Computed values

KCoO2 (space group Cmme, #67) | GGA-PBEsol | cell volume per atom: 14 Å3/atom [expt.: KCoO2 (P4/nmm): volume 14.36 Å³/atom (diffraction)]
Cs2CdSe2O6 (space group R-3m) | SevenNet-0+D3(BJ) (machine-learned potential) | cell volume per atom: 19 Å3/atom [expt.: volume 18.52 Å³/atom (298 K, diffraction)]
SnS2 (space group I-42d, #122) | LAK | theoretical electronic band gap: 2.4 eV [expt.: SnS2 (hexagonal, P-3m1): band gap 2.3 eV]
ZrS (space group P4/nmm, #129), -2.25% biaxial strain in the (001) plane | r²SCAN | D(E) averaged from about 0.2 eV below to about 0.2 eV above EF: 0.663 states/eV per atom | average of the two in-plane principal stresses (tension taken as positive): -5.065 GPa
WSi2 (space group Fm-3m, #225) | GGA-PBE | density: 7.805 g/cc | mean nearest-neighbor separation: 2.550 Å | a-axis lattice constant: 5.889 Å | d_min(W–any atom): 2.550 Å [expt.: WSi2 (MoSi2 type (C11b), I4/mmm): density 9.75 g/cm³ (X-ray density)]
BiSbO4 (space group Cmmm, #65), +1.6% biaxial strain in the (001) plane | HSE06@PBE | theoretical electronic band gap: 1.9 eV
In3GaSe3S (space group P3m1, #156) | LDA | lowest zone-centre optic mode frequency (negative when imaginary): 19.30 cm^-1
CaNb2O6 (space group Fm-3m) | SevenNet-0 (machine-learned potential) | lowest zone-centre optic mode frequency (negative when imaginary): -179.5 cm^-1
GaBNP (space group P3m1, #156) | GW (G₀W₀@PBE) | theoretical smallest valence-to-conduction band gap at the same k-point: 1.334 eV
Mg5HgO6 (space group Cmmm, #65) | GGA-PBEsol | D(E) averaged from about 0.4 eV below to about 0.4 eV above EF: 0.024 states/eV per atom
RuPt4 (space group I4/mmm, #139), -0.75% biaxial strain in the (001) plane | SevenNet-0 (machine-learned potential) | cell volume per atom: 15 Å3/atom
PbSnO3 (space group Amm2) | r²SCAN | theoretical smallest valence-to-conduction band gap at the same k-point: 2.511 eV [expt.: PbSnO3 (Fd-3m): band gap 2.8 eV (powder, UV-vis diffuse reflectance)]
SnGeSiO6 (space group P2, #3) | optB88-vdW | theoretical smallest valence-to-conduction band gap at the same k-point: 2.660 eV
Ti2SnO6 (space group C222) | HSE | theoretical smallest valence-to-conduction band gap at the same k-point: 5.016 eV
TiRu (space group Pm-3m, #221), on the lattice of TiFe | LDA (VWN) | theoretical electronic band gap: 0.0 eV [expt.: unstrained TiRu (B2, Pm-3m): band gap 0 eV (a metal, no gap)]
TiVN2 (space group Pmm2), +2% biaxial strain in the (010) plane | LAK | theoretical electronic band gap: 0.0 eV
VO2 (space group P4_2/mnm, #136), on the lattice of NbO2 | SCAN | D(E) averaged from about 0.2 eV below to about 0.2 eV above EF: 0.323 states/eV per atom | spin polarization near the Fermi level: 100 % | maximum site-projected spin moment: 1.208 μ_B
HfNb2CrC4 (space group R3m, #160) | GGA-PBEsol | cell volume per atom: 11 Å3/atom
SnReSe4 (space group P2/m), at 1.5 GPa | GGA-PBE | D(E) averaged from about 0.2 eV below to about 0.2 eV above EF: 0.633 states/eV per atom | maximum site-projected spin moment: 0.000 μ_B
Sn2SiGeO8 (space group Pmmm, #47), -0.5% biaxial strain in the (001) plane | GGA-PBEsol | first-shell Sn bond distance (max.): 2.046 Å | lattice strain perpendicular to the (001) planes: 0.185 %
NbTiS4 (space group P-6m2, #187) | LDA | D(E) averaged from about 0.2 eV below to about 0.2 eV above EF: 0.534 states/eV per atom
Li3N (space group P6/mmm, #191), +1.5% biaxial strain in the (10-10) plane | PBE0 | theoretical electronic band gap: 2.6 eV [expt.: unstrained Li3N (hexagonal alpha-Li3N, P6/mmm): band gap 2.18 eV (single crystal, optical measurement)]
BiSbSTe2 (space group R3m, #160), -2% biaxial strain in the (0001) plane | PBE+D3(BJ) | cell volume per atom: 29 Å3/atom
CsH2AsO4 (space group P21/m), -0.5% uniaxial strain along [100] | GGA-PBE | theoretical electronic band gap: 3.8 eV
cadmoselite (CdSe), +1.5% biaxial strain in the (0001) plane, other dimensions held | GGA-PBE (remark: without LO-TO splitting) | ω_max(Γ): 166 cm^-1
wurtzite BeTe | SevenNet-0 (machine-learned potential) | bulk modulus B0: 56 GPa [expt.: BeTe (F-43m): bulk modulus 66.8 GPa]
YFeO3 (space group Pm-3m) | PBE+U (remark: doubtful) | cell volume per atom: 12 Å3/atom [expt.: YFeO3 (Pnma): volume 11.19 Å³/atom (diffraction)]
D022 VAl3, +2.4% biaxial strain in the (001) plane | WC | D(E) averaged from about 0.2 eV below to about 0.2 eV above EF: 0.264 states/eV per atom | avg. Fermi velocity vF: 1.903 10⁵ m/s
cubic CsGeBr3 (space group Pm-3m, #221) | GGA-PBEsol | hole conductivity effective mass (directional harmonic mean): 0.032 mₑ | Voigt–Reuss–Hill shear modulus: 14.77 GPa | VRH Young's modulus: 37.40 GPa | C11: 58.25 GPa | C12: 10.80 GPa
SrCaPI (space group Pmm2, #25), at 1.5 GPa | PBE+D3(BJ) | cell volume per atom: 39 Å3/atom
SnScSbSe4, ultrathin sheet | GGA-PBE | mean nearest-neighbor separation: 2.813 Å | thickness t measured between outermost atomic centres: 10.14 Å | a-axis lattice constant: 4.052 Å | average of the 6 shortest interatomic distances from the Sc site: 2.778 Å
Y5GaN6 (space group P-6m2, #187) | HSE | theoretical electronic band gap: 2.0 eV